Simulation summary

At the r²SCAN level, Cr$_{4}$In (space group I4/m, no. 87) shows a lowest zone-center optical phonon frequency (negative if imaginary) of 174.3 cm-1.
At the HISS level, AlBa$_{2}$Mg$_{3}$ (space group R$\bar{3}$m, no. 166) shows a density of states within about 0.2 eV of the Fermi energy of 0.728 states/eV per atom.
According to r²SCAN, In4NPAs2 (space group R3m) (-1% uniaxial strain along [1-100]) has a density of states within about 0.2 eV of the Fermi energy of 0.079 states/eV per atom, a ΔE vs. the undeformed cell of 0.537 meV/atom and a uniaxial tensile stress (negative in compression) of -0.719 GPa.
At the optPBE-vdW level, PdNi3Si4 (space group Amm2) (-1% biaxial strain in the (100) plane) shows a density of states within about 0.2 eV of the Fermi energy of 0.291 states/eV per atom, a ΔE vs. the undeformed cell of 1.512 meV/atom and a mean biaxial stress (tension positive) of -1.742 GPa.
According to r²SCAN, Ag$_{2}$BaF$_{8}$Ti (space group P2/m, no. 10) (under biaxial strain of +1.5% in the (100) plane, other dimensions fixed) (remark: doubtful: two programs disagree under PBEsol) has a shortest Ba–neighbor distance in the first coordination shell of 2.616 angstrom and a maximum first-shell bond length around barium of 2.779 angstrom.
At the PBEsol level, Al$_{6}$AsN$_{5}$ (space group P31m, no. 157) shows a C$_{33}$ of 323.0 GPa, a C$_{44}$ of 83.57 GPa, a VRH Poisson's ratio of 0.264, a speed of sound (longitudinal, polycrystalline) of 9.034 km/s, a transverse elastic wave velocity in the polycrystal of 5.117 km/s and a θ$_{D}$ from the mean sound velocity of 741.2 K.
According to MVS, MgPbSnTe$_{3}$ (space group Imm2, no. 44) has an effective mass of electrons of 0.24 m₀.
According to PBEsol, rutile-type zirconia (space group P4$_{2}$/mnm, no. 136) ((001) in-plane biaxial strain of +3%) has a cell volume per atom of 13.3 A^3/atom. As measured, unstrained ZrO2 (P21/c) has a volume of 11.72 Å³/atom (diffraction).
According to PET-OMAD-S (machine-learned potential), CdLiRbTe$_{2}$ (space group I$\bar{4}$m2, no. 119) has a lowest zone-center optical phonon frequency (negative if imaginary) of 52.04 cm-1, an average κ$_{L}$ at 300 K of 0.780 W m⁻¹ K⁻¹, a 300 K lattice thermal conductivity (LTC) transverse to the c axis of 0.944 W m⁻¹ K⁻¹, a lattice thermal conductivity κ$_{L}$ along c at 300 K of 0.452 W m⁻¹ K⁻¹ and a directionally averaged lattice thermal conductivity at 300 K without isotope scattering of 0.791 W m⁻¹ K⁻¹.
According to r²SCAN, ordered In$_{0.75}$Al$_{0.25}$As (space group Pm, no. 6) has a computed direct gap E$_{g}$,dir of 0.608 eV.
At the PBEsol level, CdTe$_{3}$Zn$_{2}$ (space group Cc, no. 9) ((001) in-plane biaxial strain of +1.5%) (remark: doubtful) shows a static relative permittivity of 12.1.
According to PET-MAD-S 1.6+D3(BJ) (machine-learned potential), Br$_{3}$ClCsCu$_{2}$Tl (space group P1, no. 1) ((001) in-plane biaxial strain of +1.2%) has a cell volume per atom of 32.6 A^3/atom.
According to HSE06, ordered Zr$_{2}$In$_{0.5}$Al$_{0.5}$ (space group P$\bar{6}$m2, no. 187) has a cell volume per atom of 21.4 A^3/atom.
At the PBEsol level, NiRuY$_{2}$Zn (space group Imm2, no. 44) ((001) in-plane biaxial strain of +1%) (remark: without LO-TO splitting) shows an ω$_{max}$(Γ) of 207 cm-1.
According to r²SCAN, NaP$_{3}$ (space group I4/mcm, no. 140) has a ρ$_{calc}$ of 1.864 g/cm3, a mean NN distance of 2.288 angstrom, a lattice parameter a of 7.418 angstrom, a unit-cell edge length c of 7.505 angstrom and a mean distance d$_{avg}$ of the 8 nearest atoms from the Na site of 3.294 angstrom.
According to PBEsol, strontium aluminum niobate (space group Fm$\bar{3}$m, no. 225) (uniaxially strained by +0.8% along [110]) (remark: without LO-TO splitting) has an ω$_{max}$(Γ) of 834 cm-1.
At the r²SCAN level, MgSnCu4 (space group F-43m) shows a density of states within about 0.2 eV of the Fermi energy of 0.140 states/eV per atom, a direction-averaged ω$_{p}$ of 4.253 eV and a direction-averaged ρλ of 23.34 10⁻¹⁶ Ω m².
At the v2-sregTM level, HgLi$_{2}$SSe$_{3}$Sn (space group Cm, no. 8) shows a hole conductivity effective mass (directional harmonic mean) of 0.435 m₀.
According to PBEsol, Al$_{2}$Co$_{2}$SiSn (space group Imma, no. 74) has a ΔE$_{f}$ of -0.33 eV/atom.
According to r²SCAN, Ca3Cd (space group Pm-3m) has a ρ$_{calc}$ of 2.829 g/cm3, a mean NN distance of 3.641 angstrom, a lattice parameter a of 5.150 angstrom and a mean distance d$_{avg}$ of the 12 nearest atoms from the Cd site of 3.641 angstrom.
At the SevenNet-l3i5 (machine-learned potential) level, LaTi$_{3}$ (space group P$\bar{6}$m2, no. 187) shows a cell volume per atom of 21.7 A^3/atom.
According to PBEsol, orthorhombic perovskite potassium niobate ((010) in-plane biaxial strain of -0.8%) has a lowest zone-center optical phonon frequency (negative if imaginary) of 107.8 cm-1, an average ε$_{∞}$ of 5.555 and a polarization-averaged long-wavelength refractive index of 2.357. In experiments on unstrained KNbO3 (Amm2), the electronic permittivity is 4.69 and the refractive index is 2.3.
According to PBEsol, CaGaLaSi (space group Amm2, no. 38) has a density of states within about 0.4 eV of the Fermi energy of 0.556 states/eV per atom.
At the SevenNet-0+D3(BJ) (machine-learned potential) level, AsPSc$_{2}$Se$_{8}$ (space group C2, no. 5) shows a G$_{VRH}$ of 10.56 GPa, a Hill-averaged Young's modulus of 28.29 GPa, a VRH Poisson's ratio of 0.340, a speed of sound (longitudinal, polycrystalline) of 3.020 km/s, a transverse elastic wave velocity in the polycrystal of 1.487 km/s and a θ$_{D}$ from the mean sound velocity of 172.4 K.
At the PBEsol level, Al$_{3}$As$_{5}$GaSc (space group Imm2, no. 44) (remark: doubtful) shows a static relative permittivity of 13.2.
According to HSE06, silver astatide (space group F$\bar{4}$3m, no. 216) has a ΔE$_{f}$ of -0.56 eV/atom.
According to HSE06, CdPb$_{3}$Te$_{4}$ (space group Cmmm, no. 65) (remark: doubtful: the gap is so narrow that the bands may be crossed or inverted) has a computed direct gap E$_{g}$,dir of 1.014 eV.
At the r²SCAN level, As$_{3}$Cu$_{2}$PY$_{2}$Zn$_{2}$ (space group Cm, no. 8) ((001) in-plane biaxial strain of -2%) shows a lowest zone-center optical phonon frequency (negative if imaginary) of 70.35 cm-1.
According to optB88-vdW, NbRh (space group P4/mmm, no. 123) has a cell volume per atom of 15.8 A^3/atom. When NbRh (P4/mmm) is measured, the volume is 15.38 Å³/atom (diffraction).
According to r²SCAN, ordered Hf$_{0.25}$Ti$_{0.75}$C (space group Cmmm, no. 65) has a cell volume per atom of 10.8 A^3/atom.
According to PBEsol, CN$_{5}$Ti$_{6}$ (space group P$\bar{3}$1m, no. 162) has a C$_{33}$ of 653.6 GPa, a C$_{44}$ of 99.26 GPa, a VRH Poisson's ratio of 0.266, a speed of sound (longitudinal, polycrystalline) of 9.605 km/s, a transverse elastic wave velocity in the polycrystal of 5.422 km/s and a θ$_{D}$ from the mean sound velocity of 850.8 K.
At the LDA level, AgGaSe2 (space group Pmn21) shows a density of states within about 0.2 eV of the Fermi energy of 0.065 states/eV per atom.